B2 cesium chloride (under biaxial strain of +1.5% in the (001) plane) was studied in DFT-PBE, where its volume equals 38.2 Å³/atom. Experimentally, unstrained CsCl (Pm-3m) has a volume of 34.84 Å³/atom (diffraction).

Within DFT-PBEsol, W4Mo2Ir3Ag3 [Pm] is found to have a volume of 15.2 Å³/atom.

Within DFT-PBEsol, Sr2CrReO6 [Fm-3m] (remark: doubtful) is found to have a density of states within about 0.2 eV of the Fermi level of 0.524 states/eV per atom.

Within r²SCAN+rVV10, YMn2O4 [I41/a, No. 88] (remark: not the ground state; doubtful: it includes the strain energy of another functional's geometry) is found to have a formation energy of -2.77 eV/atom.

Co3Pt3Ni2 [Pmm2, No. 25] was studied in DFT (LDA), where its magnetic moment equals 0.91 μB/atom.

vacancy-ordered double perovskite cesium tellurium chloride [Fm-3m, No. 225] was studied in GLLB-SC, where its electron effective mass equals 0.80 m_e.

Within HSE06@PBE, anatase-type ZrO2 [I41/amd] (-1.5% uniaxial strain along [001]) is found to have a computed smallest direct gap of 6.065 eV. In the lab, unstrained ZrO2 (monoclinic, P21/c) shows a smallest direct gap of 5.3 eV (electron energy loss spectroscopy).

AgCd2GaS4 [Pmn21] was studied in SevenNet-l3i5 (machine-learned potential), where its volume equals 24.2 Å³/atom. In experiments on AgCd2GaS4 (Pmn21), the volume is 23.30 Å³/atom (293 K, diffraction).

alpha-iron (under 6 GPa pressure) was studied in EAM (force field), where its volume equals 11.4 Å³/atom. As measured, Fe (Im-3m) at ambient pressure has a volume of 11.76 Å³/atom (298 K, diffraction).

TiGeSe4 [P2/m] was studied in rVV10, where its bulk modulus equals 38 GPa.

A 2D form of copper(II) bromide was studied in r²SCAN+rVV10 (remark: doubtful: it relaxed to a cell whose proportions differ from the given one's by over 8%), where its lowest optical phonon at the zone centre (negative if imaginary) equals 58.32 cm⁻¹.

gamma-cobalt orthosilicate (under 4 GPa pressure) was studied in PET-OMat-S (machine-learned potential), where its volume equals 9.6 Å³/atom. Experiment gives Co2SiO4 (Pnma) at ambient pressure a volume of 10.62 Å³/atom (diffraction).

KCaCO3F [P-6m2, No. 187] was studied in DFT-PBE (remark: doubtful), where its hole mass (harmonic mean over directions) equals 1.580 m_e.

Al2PSb [P3m1, No. 156] was studied in PET-OMat-S (machine-learned potential), where its volume equals 25.3 Å³/atom.

Within optB88-vdW, a sheet of NbSe2 is found to have a work function of 5.70 eV.

FeCoPt2 [R3m, No. 160] was studied in MACE-MPA-0 (machine-learned potential), where its formation energy equals -0.06 eV/atom.

Within DFT-PBEsol, MnCr2Se4 [C2/m, No. 12] is found to have a formation energy of -0.46 eV/atom.

Within DFT-PBEsol, ScIn2GaO6 [R3] is found to have a hole mass (harmonic mean over directions) of 2.041 m_e.

Within MACE-MPA-0 (machine-learned potential), cubic double perovskite lead scandium niobate is found to have a formation energy of -2.39 eV/atom.

Within DFT-r2SCAN, copper chromium disulfide [R3m, No. 160] (under biaxial strain of +3% in the (0001) plane) is found to have a largest spin moment on one atom of 3.098 μB, an energy relative to the unstrained cell of 14.78 meV/atom and a mean in-plane stress, positive in tension of 4.794 GPa. When unstrained CuCrS2 (R3m) is measured, the ordered moment is 2.37 μB (for Cr, by neutron diffraction).

HgCd5Te6 [Cm] was studied in DFT-r2SCAN, where its computed band gap equals 0.83 eV.

Nb3ZrC2 [Cm, No. 8] was studied in DFT-PBE, where its computed band gap equals 0.00 eV.

Within SevenNet-l3i5+D3(BJ) (machine-learned potential), Ba2ZrPbO6 [P4/mmm, No. 123] is found to have a shear modulus (Hill average) of 76.28 GPa, a Young's modulus (Hill average) of 191.8 GPa, an elastic constant C11 of 255.0 GPa, an elastic constant C12 of 71.01 GPa, an elastic constant C13 of 71.51 GPa and an elastic constant C33 of 248.2 GPa.

Al2NAs [Pm] was studied in PET-OMat-S (machine-learned potential), where its formation energy equals -0.60 eV/atom.